We ran r²SCAN on a two-dimensional crystal of MoTe2 (remark: without LO-TO splitting) and found that its highest Γ-point phonon frequency is 292 cm-1. When monoclinic Nb2TiRe (space group No. 10) (under biaxial strain of -2.4% in the (001) plane) is calculated with PBEsol (remark: without LO-TO splitting), the highest Γ-point phonon frequency is 257 cm-1. When PaIr3 (space group Pm-3m) (-1.2% biaxial strain in the (001) plane) is calculated with r²SCAN (remark: without LO-TO splitting), the highest Γ-point phonon frequency is 175 cm-1. When unstrained InSb (zinc blende, F-43m) is measured, the highest zone-centre phonon is 180 cm⁻¹ (Raman spectroscopy). We ran PBE on zinc-blende InSb (space group F-43m) (+2% biaxial strain in the (111) plane) (remark: without LO-TO splitting) and found that its highest Γ-point phonon frequency is 163 cm-1. When NiF2 (space group P42/mnm) (on the lattice of VF2) is calculated with PET-OMat-S (machine-learned potential) (remark: without LO-TO splitting), the highest Γ-point phonon frequency is 408 cm-1. We ran PBEsol on orthorhombic BaPbHf2O6 (space group No. 25) (remark: without LO-TO splitting) and found that its highest Γ-point phonon frequency is 741 cm-1. We ran PBE on trigonal HgBe3S3Se (space group No. 156) (remark: without LO-TO splitting) and found that its highest Γ-point phonon frequency is 617 cm-1. When cubic PtSi (space group No. 198) is calculated with SevenNet-0 (machine-learned potential) (remark: without LO-TO splitting), the highest Γ-point phonon frequency is 260 cm-1.